CaAlAs (P3m1), (11-20) facet, 7.9 Å film by PBEsol => electron affinity χ 2.99 eV
LiOH (P4/nmm) by r2SCAN+D3(BJ) => lattice parameter along the a axis 3.486 Å, crystal density 1.590 g/cm^3, mean nearest-neighbor separation 1.285 Å, average layer spacing d_avg 4.115 Å; vs measured: a = 3.557, c = 4.349 Å (tetragonal), density = 1.46 g/cm³ (293 K)
Cd2Mn3Te5 (Cm), Bi on the Mn site (Bi_Mn) (site 3 of 3), 1 in 9 by PBEsol (remark: not the ground state) => total spin moment per cell 38.99 μB, largest on-site spin moment 4.304 μB
delafossite AgNiO2 (R-3m) by LDA => N(E) within ~0.4 eV of E_F 0.539 states/eV per atom, spin polarisation of the electronic states near the Fermi level 51.01 %, largest on-site spin moment 0.570 μB; vs measured: AgNiO2 (2H delafossite, charge-ordered tripled cell, P6322): ordered moment = 1.552 μB (for Ni, 4 K, neutron powder diffraction)
rock-salt NaF (Fm-3m), (001) facet, 6.8 Å film by HSE06@PBE => calculated direct band gap 7.798 eV; vs measured: bulk NaF (NaCl structure, Fm-3m): band gap = 12.0 eV (approximate value)
TaNbW2S7O (Cm) by r²SCAN => calculated band gap 0.00 eV
GaAl2As2Sb (P3m1) by PET-OMat-S+D3(BJ) (machine-learned potential) => V/N 24.9 A^3/atom
rock-salt PbSe (Fm-3m) by AM05 => V/N 28.7 A^3/atom; vs measured: volume = 28.45 Å³/atom (120 K, diffraction)
Sn3S4Se2, sheet by HSE06@PBE (remark: doubtful) => VBM depth below vacuum 6.56 eV
B1 AlN, (110) facet, 5.7 Å film by PBE+D4 (remark: doubtful: it includes the strain energy of another functional's geometry) => E_surf 3.61 J/m^2
RuCoPtNi (P4mm), Cu on the Co site (Cu_Co), 25% Cu by PBEsol => lattice parameter along the a axis 2.629 Å, unit-cell parameter c 7.155 Å, average distance from the impurity site to the 12 nearest atoms 2.600 Å, change in cell volume per atom 0.513 %
LuGa3 (Pm-3m), neutral Ga self-interstitial (Ga_i), 32-atom cell by r²SCAN => largest displacement of a host atom 0.505 Å